Calculated properties

Q: What does MACE-MPA-0 (machine-learned potential) give for Ag6AlSb (space group Pmm2) (remark: without LO-TO splitting)?
A: The highest phonon wavenumber at q = 0 (without LO–TO splitting) is 188 1/cm.

Task: estimate the DFT (r2SCAN) result for Cs2RbYF6 (space group Fm-3m) (remark: without LO-TO splitting).
Answer: highest phonon wavenumber at q = 0 (without LO–TO splitting) 495 1/cm

Task: estimate the DFT (PBE) result for CdHgSTe (space group R3m) (+3% biaxial strain in the (0001) plane, other dimensions held) (remark: without LO-TO splitting).
Answer: highest phonon wavenumber at q = 0 (without LO–TO splitting) 229 1/cm

Q: What does CHGNet 0.3.0 (machine-learned potential) give for hcp palladium (+4.5% shear strain between [1-100] and [0001]) (remark: without LO-TO splitting)?
A: The highest phonon wavenumber at q = 0 (without LO–TO splitting) is 173 1/cm.

Q: What does PET-OMat-S (machine-learned potential) give for MnMgTe2 (space group P-3m1) (remark: not the ground state; without LO-TO splitting)?
A: The highest phonon wavenumber at q = 0 (without LO–TO splitting) is 236 1/cm.

Q: What does DFT (PBEsol) give for Zn3CdS3Se (space group P3m1) (+1.5% biaxial strain in the (0001) plane) (remark: without LO-TO splitting)?
A: The highest phonon wavenumber at q = 0 (without LO–TO splitting) is 331 1/cm.

When Si0.5Ge0.5 (diamond-type random alloy, Fd-3m) is measured, the highest zone-centre phonon is 490 cm⁻¹ (film, 300 K, Raman scattering).
Q: What does DFT-LDA give for SiGe (space group P-3m1) (-4.5% uniaxial strain along [0001], other dimensions held) (remark: without LO-TO splitting)?
A: The highest phonon wavenumber at q = 0 (without LO–TO splitting) is 525 1/cm.

Q: What does MACE-MPA-0+D3(BJ) (machine-learned potential) give for MgAl2HfO6 (space group R32) (remark: without LO-TO splitting)?
A: The highest phonon wavenumber at q = 0 (without LO–TO splitting) is 765 1/cm.

Task: estimate the DFT (r2SCAN) result for Heusler AlFe2V (remark: without LO-TO splitting).
Answer: highest phonon wavenumber at q = 0 (without LO–TO splitting) 394 1/cm

Q: What does DFT (PBE) give for B1 scandium monoselenide (+1.6% uniaxial strain along [111]) (remark: without LO-TO splitting)?
A: The highest phonon wavenumber at q = 0 (without LO–TO splitting) is 226 1/cm.

Q: What does DFT (PBEsol) give for YSc2N3 (space group I4/mmm) (on the lattice of Sc2InN3) (remark: without LO-TO splitting)?
A: The highest phonon wavenumber at q = 0 (without LO–TO splitting) is 604 1/cm.

Q: What does PET-OMat-S+D3(BJ) (machine-learned potential) give for TlAgK2F6 (space group Fm-3m) (remark: without LO-TO splitting)?
A: The highest phonon wavenumber at q = 0 (without LO–TO splitting) is 408 1/cm.